* B2 CoFe: AM05 density of states N(E) averaged over approximately E_F ± 0.2 eV 0.766 states/eV per atom, average band velocity magnitude at E_F 3.650 10⁵ m/s, spin polarization near E_F -58.12 %, largest single-site spin moment (m_max) 2.709 Bohr magnetons; vs measured: ordered moment = 2.9 μB (for Fe, ordered alloy, neutron diffraction and magnetometer)
* Mo3TlN (space group Pm-3m, #221), using the Ti3TlN cell parameters: PET-OMat-S (machine-learned potential) arithmetic mean of the Voigt and Reuss shear moduli 97.47 GPa, polycrystalline Young's modulus (Hill) 252.8 GPa, C11 377.6 GPa, C12 122.6 GPa, C44 81.34 GPa, VRH Poisson's ratio 0.297
* tantalum mononitride (TaN) (space group P-62m, #189), (0001)-plane biaxial strain: +2%: DFT (PBEsol) cell volume per atom 11.5 Å³/atom; vs measured: unstrained TaN (P-62m): volume = 11.34 Å³/atom (diffraction)
* ZnSn3O4 (space group P4mm, #99): rev-vdW-DF2 average electron effective mass 0.57 m_0
* Co9Al2Ge (space group P-3m1): vdW-DF2 calculated bandgap 0.00 eV
* hexagonal indium(III) nitride, (0001)-plane biaxial strain: -1.2%: DFT (PBE) cell volume per atom 15.8 Å³/atom; vs measured: unstrained InN (P63mc): volume = 15.39 Å³/atom (diffraction)
* SrMgB8 (space group Pmn21, #31): DFT (r2SCAN) calculated bandgap 0.00 eV
* BaSrHf2O6 (space group P4/mmm, #123), under uniaxial strain of +2.4% in the [110] direction: DFT (PBE) calculated bandgap 3.55 eV
* Al6PAs5 (space group Pm, #6): GFN1-xTB (tight binding) Θ_D (elastic) 339.8 K
* GdNiSb (space group F-43m): hybrid DFT (HSE06) total magnetic moment per atom 2.33 μB/atom
* Ta4Ti2N3 (space group C2/m, #12): MACE-MPA-0 (machine-learned potential) enthalpy of formation -1.08 eV per atom
* RuCoAl2 (space group Fm-3m, #225), under uniaxial strain of -2.4% in the [111] direction: DFT (PBEsol) cell volume per atom 12.1 Å³/atom
* ZnMnSeTe (space group R-3m), on the lattice of CdMnSeTe: DFT (PBE) (remark: doubtful: it relaxed to a cell whose proportions differ from the given one's by over 8%) total magnetic moment per atom 1.22 μB/atom
* Y2GaAlO6 (space group R3): SevenNet-0+D3(BJ) (machine-learned potential) minimum optical phonon frequency ω_min at the Γ point (imaginary modes negative) 108.9 cm-1
* Ga4PAs3 (space group Pmm2, #25): DFT (PBE) arithmetic mean of the Voigt and Reuss shear moduli 42.07 GPa, polycrystalline Young's modulus (Hill) 104.3 GPa, VRH Poisson's ratio 0.239, empirical Vickers hardness estimate 6.353 GPa, longitudinal sound speed in the polycrystalline material 5.074 km/s
* CuGaW2O8 (space group C2/c): B3LYP calculated E_g (direct) 2.124 eV
* Cd2SSe (space group P3m1, #156): GW (G0W0 from PBE) calculated bandgap 1.36 eV
* FeCo2IrAl8 (space group P4/mmm, #123), at p = 4 GPa: DFT (PBE) calculated bandgap 0.00 eV
* Ga8Se5S3 (space group P3m1, #156), (0001)-plane biaxial strain: -0.5%: PBE+D3(BJ) strain energy E_s 0.439 meV per atom, average in-plane stress (tensile positive) -0.606 GPa
* SnSiO4 (space group C2), -3% biaxial strain in the (001) plane: DFT (PBE) longest Si bond length in the first coordination shell 1.644 Å, (001) out-of-plane strain 1.272 %
* PtAuSn8 (space group C222, #21), (010)-plane biaxial strain: +1.2%: DFT (PBE) longest Au bond length in the first coordination shell 2.946 Å, (010) out-of-plane strain -0.853 %
* rock-salt titanium mononitride (space group Fm-3m, #225): DFT (PBE) density of states N(E) averaged over approximately E_F ± 0.2 eV 0.427 states/eV per atom, average band velocity magnitude at E_F 7.004 10⁵ m/s
* TaV5N6 (space group P-6m2): DFT (PBE) cell volume per atom 9.1 Å³/atom
* Li2SnWO6 (space group P4/m, #83): DFT (PBEsol) arithmetic mean of the Voigt and Reuss shear moduli 86.51 GPa, polycrystalline Young's modulus (Hill) 217.7 GPa, C11 227.5 GPa, C12 113.3 GPa, C13 61.28 GPa